First-principles data

When a sheet of In2TeSe (R3m) (1 layer) is calculated with PBE+D3(BJ), the theoretical bandgap energy is 1.14 eV.
When Cd8Zn4SeS7Te4 (P1, #1) is calculated with PBE+D3, the effective mass of electrons is 0.11 m_0.
When the Na2CdSnTe4 (100) surface (I-42m, #121) (4.1 Å film) is calculated with HSE06@PBE, the ionisation energy is 5.95 eV.
We ran HSE06 hybrid DFT on a sheet of 3R-WS2 (R3m) (5 layers) (remark: doubtful) and found that its ionisation energy is 5.27 eV. Experiment gives WS2 (R3m) an ionisation energy of 5.74 eV (film, 1 layer).
We ran revTPSS on a neutral O vacancy (next to 4 Mg and 2 Zn) in Mg2ZnO3 (P21/m) (24-atom cell, from the pure elements) (remark: doubtful: it includes the strain energy of another functional's geometry) and found that its formation energy E_f is 5.56 eV.
When neutral V_S (site 4 of 7) in Mo4SeS7 (Cm, #8) (24-atom cell) is calculated with PBE+D3(BJ), the theoretical widest band gap in the vicinity of the Fermi level is 0.232 eV and the theoretical E_LUMO − E_HOMO is 0.232 eV.
When a neutral B vacancy in Be2TaVB2 (P-6m2) (24-atom cell) is calculated with DFT (PBE), the density of states N(E) averaged over approximately EF ± 0.4 eV is 0.321 states/eV per atom.
We ran DFT-LDA on the MoSn2 (0001) surface (P6_222, #180) (7.4 Å film) (remark: doubtful: it includes the strain energy of another functional's geometry) and found that its surface energy is 1.49 J/m².
We ran r2SCAN+D3(BJ) on a two-dimensional crystal of rhombohedral bismuth(III) selenide (3 layers) and found that its EA is 5.04 eV.
When Fe_Ga (next to 1 As and 3 Sb) in InGa2SbAs2 (P3m1, #156) (1 in 8) is calculated with DFT-LDA, the lattice constant a is 4.142 angstrom, the c-axis length is 10.25 angstrom, the ⟨dNN⟩ (dopant site, 4-fold coordination) is 2.381 angstrom and the relative change in mean atomic volume is -1.752 %.
When Pb_In in InGa4P2As3 (R3m, #160) (1 in 4) is calculated with DFT (PBE), the substitution energy E_sub is 1.24 eV.
We ran DFT-LDA on a two-dimensional crystal of Mo4SeS3Te4 (remark: doubtful) and found that its EA is 4.87 eV.
When MnPtAs (F-43m) is calculated with DFT (PBEsol), the lattice constant a is 5.924 angstrom, the ρ is 10.38 g cm⁻³, the nearest-neighbor distance averaged over all atoms is 2.565 angstrom and the separation of the closest pair of atoms is 2.565 angstrom.
When B_Ge (site 1 of 2) in germanium (P4_32_12, #96) (1 in 24) is calculated with DFT (PBEsol), the theoretical widest band gap in the vicinity of the Fermi level is 0.288 eV and the theoretical E_LUMO − E_HOMO is 0.000 eV.
We ran HSEsol on the (010) surface of Sc2GeHfO7 (Cm) (8.8 Å film) and found that its ionisation energy is 7.89 eV.
We ran DFT-LDA on the (100) surface of Pd2GeSi (Pmn21) (3.5 Å film) and found that its density of states N(E) averaged over approximately EF ± 0.2 eV is 0.281 states/eV per atom.
When a neutral O vacancy (next to 2 Nb and 1 Ti) in TiNbO4 (Cmmm) (24-atom cell, from the pure elements) is calculated with DFT-LDA, the formation energy E_f is 6.22 eV.
When Sb4Se3S3 (Pmn2_1, #31) is calculated with HSE06@PBE, the theoretical bandgap energy is 1.35 eV. Experimentally, Sb4Se3S3 (alloy, Pnma) has a band gap of 1.33 eV (nanostructure, optical absorption).
When the Hf4NbC5 (110) surface (I4/mmm, #139) (6.9 Å film) is calculated with DFT (PBEsol), the nearest-neighbor distance averaged over all atoms is 2.227 angstrom, the separation of the film's two opposite outermost atomic planes is 4.635 angstrom and the separation of the closest pair of atoms is 2.078 angstrom.
When Ge_Ga (site 4 of 4) in a sheet of Ga4Se3S (1 in 16) is calculated with DFT (PBEsol) (remark: doubtful), the E_vac − EF is 4.22 eV.
When neutral Li_i in Sn2Si4C5Ge (Pm, #6) (24-atom cell, from the pure elements) is calculated with PET-OMat-S (machine-learned potential), the formation energy E_f is -0.41 eV.
We ran DFT (PBE) on Zr_Y in LaYAl2O6 (R32, #155) (1 in 4) and found that its substitution energy E_sub is 3.36 eV.
We ran MACE-MPA-0 (machine-learned potential) on HfZrTi2Mo2N6 (Pm, #6) and found that its Hill shear modulus is 98.88 GPa, its VRH-averaged elastic modulus E is 261.4 GPa, its maximum zone-centre vibrational frequency of the computational cell is 537.9 1/cm, its ΔH_mix relative to ZrTiMoN3 (Pm) and HfTiMoN3 (Pm) is 2.288 meV per atom, its Voigt-Reuss-Hill Poisson ratio ν_VRH is 0.322 and its speed of sound (longitudinal, polycrystalline) is 6.739 km s⁻¹.
We ran PBE+D3(BJ) on the tin dioxide (10-10) surface (P3_121, #152) (7.6 Å film) and found that its ionisation energy is 6.95 eV. Experiment gives SnO2 (P42/mnm) an ionisation energy of 8.6 eV.